Simulation summary

K2Sr14Ge3Te9 (space group #1), neutral vacant Te site (Va_{Te}), Te-rich | r2SCAN+rVV10 | defect formation energy: 4.46 eV
pyrite iridium ditelluride (201) surface | r2SCAN+rVV10 | work function: 4.75 eV; vs experiment: IrTe2 (P-3m1): work function 5.3 eV (single crystal, (001) face, 298 K, photoemission secondary-electron edge)
HfAuAl (space group F-43m) | an optimally tuned hybrid (PBE-based, with a spin-orbit correction) | calculated excess of the least direct gap over the band gap, by the optimally tuned hybrid: 0.23 eV
thorium pyrophosphate (ThP2O7) (space group #63) | r²SCAN | shear modulus: 18 GPa | Young's modulus: 45 GPa
CdBe3Se4 (space group #4) | r2SCAN+rVV10 | shear modulus: 40 GPa | Young's modulus: 101 GPa
Ag16InB15O32 (space group #1) | r2SCANh | volume: 13.9 Å³/atom
SrAl2ThO6 (101) surface (space group #123) | r²SCAN | surface energy: 1.61 J/m2
CsGdRu4Si4 (space group P4/mmm) | r²SCAN | density: 6.42 g/cm³ | cohesive energy: 5.46 eV/atom | states at Fermi level: 0.492 per eV per atom
triiron tetraselenide (Fe3Se4) (space group #227), (111) facet | r²SCAN | surface energy: 0.20 J/m2
YNi4Ru (010) surface (space group #65) | r²SCAN | surface energy: 2.13 J/m2
Sb2P9 (space group C2/c) | vdW-DF3-opt2 | density: 3.29 g/cm³ | energy above competing phases: 57 meV/atom
CsCa3O (space group #99) | r²SCAN | energy of formation: -1.20 eV/atom